- monoclinic SnMnCu2Se3S (#8): DFT-r2SCAN E_hull 30 meV/atom, cohesive energy 3.62 eV atom⁻¹, density 5.19 g/cc, SOC-corrected formation energy -0.515 eV atom⁻¹
- trigonal strontium protactinium niobium oxide SrPaNbO6 (#163): DFT-r2SCAN E(VB) − E(VB−1) 0.01 eV
- Ti2SnO6 (P-31m): DFT-r2SCAN electron DOS effective mass 1.4 mₑ, effective density of states in the conduction band at 300 K 4.3e+19 cm⁻³, gap to the next-higher conduction band 0.97 eV, effective mass of a hole (m*_h) 1.6 mₑ, valence band DOS mass 4.7 mₑ, 300 K effective density of valence-band states N_V 2.5e+20 cm⁻³
- LaCu2Sn2 (P4/nmm): DFT-r2SCAN PDOS(E_F) of lanthanum 5d orbitals per eV per atom of La 0.53, PDOS(E_F) of lanthanum 4f orbitals per eV per atom of La 0.099, PDOS(E_F) of copper 3d orbitals per eV per atom of Cu 0.11, PDOS(E_F) of tin 5s orbitals per eV per atom of Sn 0.046, PDOS(E_F) of tin 5p orbitals per eV per atom of Sn 0.36
- orthorhombic vanadium disulfide (#42): r²SCAN + SOC V orbital magnetic moment (spin quantization axis along a) -0.004 μB, orbital magnetic moment of vanadium with spins along c -0.004 μB
- triclinic Ba2Cu7As6O24 (#2): DFT-r2SCAN electron DOS effective mass 8.1 mₑ, effective density of states in the conduction band at 300 K 5.8e+20 cm⁻³, CB1–CB2 separation within the CBM spin channel 0.03 eV, E_CBM(opposite spin) − E_CBM 0.02 eV, effective mass of a hole (m*_h) 14 mₑ, valence band DOS mass 5.9 mₑ
- triclinic potassium titanium fluoride K5Ti2F12 (#1): DFT-HSE06 calculated minimum direct band gap 1.27 eV
- Ca4Si3O9(OH)2 (Ama2): DFT-r2SCAN volume per atom 12.1 A^3/atom; vs experiment: volume = 12.09 Å³/atom (296 K, diffraction)